| formula | symmetry | case | measured | method | remark | result |
|---|---|---|---|---|---|---|
| ordered Ba₀.₅Ca₀.₅S | R3̄m | -0.8% biaxial strain in the (0001) plane | - | WC | - | calculated lowest direct band-gap energy E_dir 2.421 eV |
| Rb₂MoO₂S₂ | C2/c | - | - | r2SCAN | - | calculated lowest direct band-gap energy E_dir 2.608 eV |
| alpha-cristobalite GeO2 | P41212 | -1.5% biaxial strain in the (100) plane, other dimensions held | unstrained GeO2 (rutile, P42/mnm): optical gap = 5.35 eV (direct-allowed transition) | r2SCAN | - | calculated lowest direct band-gap energy E_dir 4.194 eV |
| Sr₂NiO₃ | Immm | - | - | HSE06 | - | calculated lowest direct band-gap energy E_dir 2.814 eV; max. atomic spin moment ms 0.000 μ_B |
| Mg₆SnO₈ | Fm3̄m | - | - | HSE06 | - | calculated lowest direct band-gap energy E_dir 5.576 eV |
| La₃AuS₆ | P1̄ | - | - | PBE0 | - | calculated lowest direct band-gap energy E_dir 2.543 eV |
| Lu₆TeO₁₂ | R3̄ | on the lattice of Y6TeO12 | - | PBEsol+SOC | - | calculated lowest direct band-gap energy E_dir 2.357 eV |
| AlBP₂ | P4̄m2 | -0.5% uniaxial strain along [110] | - | mTASK | - | calculated lowest direct band-gap energy E_dir 1.648 eV |
| Rb3AgI2 | Immm | - | - | r2SCAN | - | calculated lowest direct band-gap energy E_dir 2.411 eV |
| Na2GaF5 | P4/mmm | - | - | PBEsol | - | calculated lowest direct band-gap energy E_dir 5.152 eV |
| hafnium oxide (HfO₂) | Pmn2₁ | +2.25% shear strain between [100] and [010] | unstrained HfO2 (phase not stated): smallest direct gap = 5.9 eV | GW (G₀W₀@LDA) | - | calculated lowest direct band-gap energy E_dir 5.929 eV |
| B7NP6 | I-4m2 | - | - | GW (G₀W₀@r2SCAN) | - | calculated lowest direct band-gap energy E_dir 1.329 eV |
| K2GeH6 | P-3m1 | - | - | HSE06 | - | calculated lowest direct band-gap energy E_dir 1.934 eV |
| Lu₃AgO₆ | P1̄ | - | - | HSE12 | - | calculated lowest direct band-gap energy E_dir 3.191 eV; polycrystalline shear modulus in the Voigt-Reuss-Hill approximation 77.61 GPa; Hill-averaged Young's modulus 201.1 GPa; Voigt-Reuss-Hill Poisson ratio ν_VRH 0.295; polycrystalline longitudinal elastic wave velocity vl 5.316 km s⁻¹; transverse sound velocity vt of the polycrystalline aggregate 2.865 km s⁻¹ |
| HfAuAl | F-43m | -0.5% biaxial strain in the (001) plane | - | SCAN | - | calculated lowest direct band-gap energy E_dir 0.841 eV |
| Cd₃Zn₃Se₅Te | P3m1 | - | - | evGW0@r2SCAN | - | calculated lowest direct band-gap energy E_dir 1.664 eV |
| Sc₂GaAlN₄ | C2/m | at 8 GPa | - | r2SCAN+rVV10 | - | calculated lowest direct band-gap energy E_dir 2.024 eV |
| SrCaAuSb | F-43m | - | - | LDA | - | calculated lowest direct band-gap energy E_dir 0.491 eV |
| Y₂S₂Se | Immm | +4.5% shear strain between [010] and [100] | - | GLLB-SC | - | calculated lowest direct band-gap energy E_dir 3.923 eV |
| zircon-type ZrSiO₄ | - | - | - | LC-ωPBE | - | calculated lowest direct band-gap energy E_dir 12.67 eV |
| chalcopyrite zinc germanium arsenide | - | - | band gap = 1.15 eV | HSE06 | - | calculated lowest direct band-gap energy E_dir 0.972 eV |
| AgCuMgSnTe₄ | I4̄ | +2% uniaxial strain along [001] | - | evGW0@r2SCAN | - | calculated lowest direct band-gap energy E_dir 0.617 eV |
| ordered Sr₀.₈Ba₀.₂S | I4/mmm | - | - | HSE06 | - | calculated lowest direct band-gap energy E_dir 3.352 eV |
| Zn5CdS2Se4 | P1 | - | - | HSE06 | - | calculated lowest direct band-gap energy E_dir 2.463 eV |
| dicopper tin trisulfide (Cu₂SnS₃) | Imm2 | +1% biaxial strain in the (001) plane | - | HISS | doubtful | calculated lowest direct band-gap energy E_dir 1.125 eV |
| Mg₂HgZn₃S₆ | P3m1 | - | - | N12-SX | - | calculated lowest direct band-gap energy E_dir 2.178 eV |
| Cd₅MgS₄Te₂ | P3m1 | - | - | MS0 | - | calculated lowest direct band-gap energy E_dir 0.395 eV |
| ordered BaSe₀.₇₅Te₀.₂₅ | Pmmm | - | - | DSH | - | calculated lowest direct band-gap energy E_dir 3.274 eV |
| Al₇P₅Sb₂ | R3m | - | - | PBEsol+D3 | doubtful: the gap is so narrow that the bands may be crossed or inverted | calculated lowest direct band-gap energy E_dir 0.700 eV |
| CaBi₂SnO₆ | R3 | at 6 GPa | - | HSE06 | - | calculated lowest direct band-gap energy E_dir 4.274 eV |
| MgPb₂SSe₂ | Cmc2₁ | on the lattice of MgHg2SSe2 | - | HLE17 | - | calculated lowest direct band-gap energy E_dir 1.275 eV |
| MgBeZn2Te4 | R3m | - | - | LDA (VWN) | - | calculated lowest direct band-gap energy E_dir 1.416 eV |